## tetragonal CeC2 in I4/mmm
vdW-DF3-opt2 results
μ_spin(Ce): 0.00 μ_B
measured: ordered moment = 1.74 μB (tetragonal, for Ce, 4.2 K)

## Ni2ZrAl in Fm-3m
vdW-DF3-opt2 results
μ_spin(Ni): 0.00 μ_B

## FeB-type MnB in Pnma
r²SCAN+rVV10 results
ΔE_f: -0.5 eV per atom
measured: formation enthalpy = -75.3 kJ/mol (orthorhombic, 298.15 K)

## SrMgF4 in P21, on the r2SCAN structure
r²SCANh results
computed E_g (direct): 8.76 eV

## Ba4Ru3O10 in Cmce
r²SCAN+rVV10 results
ΔE_f: -2.2 eV per atom

## V₂CAs in P6₃/mmc
revPBE+D3 results
V/N: 11 Å³ per atom

## D022 TaPd₃
OFR2 results
V/N: 15 Å³ per atom
measured: volume = 15.01 Å³/atom (diffraction)

## scheelite LiYF₄
MS2 results
remark: without LO-TO splitting
top zone-centre optical mode: 466 cm-1
measured: highest zone-centre phonon = 447 cm⁻¹ (Raman)

## Th3P4-type Nd₃Te₄
HSE06+D3 results
remark: 4f moments left out
magnetic moment: 0.0 Bohr magnetons per atom

## K₂CuNbS₄ in Fddd
r2SCAN meta-GGA results
lattice constant a: 5.547 Å
cell parameter along the b axis: 13.209 Å
lattice constant c: 23.243 Å
measured: a = 5.585, b = 13.132, c = 23.126 Å (diffraction, on the paper's own axes)

## rock-salt NbC in Fm3̄m
r²SCANh results
T_Debye: 792 K
measured: Debye temperature = 637 K (NaCl type, 298 K, diffraction, X-ray Debye-Waller factors)

## B2 ScAg in Pm3̄m
r²SCAN0 results
lattice constant a: 3.419 Å
measured: a = 3.412 Å (CsCl type, 298 K)

## wurtzite GaN, with r2SCAN cell and atomic positions
PBEsol-1/2 results
computed E_g (direct): 3.64 eV
measured: band gap = 3.4 eV (wurtzite, optical)

## antifluorite Mg₂Pb, with r2SCAN cell and atomic positions
HISS results
computed bandgap energy: 0.4 eV

## Zn2SiO4 in R-3
vdW-DF3-opt2 results
computed bandgap energy: 2.8 eV
measured: band gap = 5.4 eV (willemite)

## Ba₄Ga₄SnSe₁₂ in P4̄2₁c
r2SCAN meta-GGA results
ΔE_f: -1.4 eV per atom

## FeBr2 in P-3m1
r2SCAN meta-GGA results
ΔE_f: -0.7 eV per atom
measured: formation enthalpy = -249.8 kJ/mol (298 K)

## TiAu₂ in I4/mmm
r2SCAN meta-GGA results
remark: in its own antiferromagnetic order
magnetic moment: 0.0 Bohr magnetons per atom

## B1 HoN, with r2SCAN cell and atomic positions
HSE06 hybrid DFT results
remark: 4f levels left out
computed bandgap energy: 0.9 eV
measured: HoN (Fm-3m): smallest direct gap = 1.48 eV (film, optical spectroscopy)

## NaCl-type BaSe
AM05 results
lattice constant a: 6.585 Å
measured: a = 6.6 Å

## scheelite-type BaMoO4 in I41/a
PBE+U results
static k value: 11
measured: static permittivity = 8.6 (polycrystal, microwave dielectric measurement)

## gahnite (ZnAl₂O₄)
HSE06 hybrid DFT results
G_iso: 111 GPa
orientation-averaged Young's modulus: 283 GPa
isotropic Poisson's ratio: 0.277
C11: 305 GPa
C12: 165 GPa
C13: 165 GPa
measured: shear modulus = 95.1 GPa (gahnite, Voigt-Reuss-Hill average, Brillouin scattering), Young's modulus = 242 GPa (spinel, ceramic, fully dense), C11 = 295 GPa (spinel, single crystal, 298 K, Brillouin scattering), C12 = 163 GPa (spinel, single crystal, 298 K, Brillouin scattering)

## half-Heusler TiCoSb in F4̄3m
BLYP results
V/N: 18 Å³ per atom

## skutterudite CeRu₄P₁₂
PBE+D3 results
ΔE_f: -0.8 eV per atom